Simulation summary

Task: estimate the r²SCAN+D3(BJ) result for HfS3 [P21/m].
Answer: a 5.087 Å, cell parameter along the b axis 3.584 Å, lattice constant c 8.950 Å, mass density 5.635 g cm⁻³, average nearest-neighbor distance 2.321 Å and lattice angle β of the conventional cell 97.34 °
Measurements on it find a = 5.114, b = 3.608, c = 8.974 Å (monoclinic ZrSe3-type, powder XRD, on the paper's own axes) and a density of 5.7 g/cm³.

Task: estimate the DFT-r2SCAN result for AlB2Ga2P5 [R3m, rhombohedral] (at 1.5 GPa).
Answer: a 3.582 Å, lattice constant c 44.80 Å, mass density 3.432 g cm⁻³, average nearest-neighbor distance 2.124 Å and average nearest-neighbor distance at the 4-coordinate Al site 2.290 Å

Task: estimate the DFT-r2SCAN result for InAl4N5 [Imm2].
Answer: a 3.162 Å, cell parameter along the b axis 15.95 Å, lattice constant c 4.480 Å, mass density 4.305 g cm⁻³, average nearest-neighbor distance 1.909 Å and shortest Al–neighbor distance in the first coordination shell 1.879 Å

Task: estimate the DFT-r2SCAN result for ordered CdSe0.25Te0.75 [I-42m, tetragonal].
Answer: a 6.453 Å, lattice constant c 12.89 Å, mass density 5.639 g cm⁻³ and average nearest-neighbor distance 2.737 Å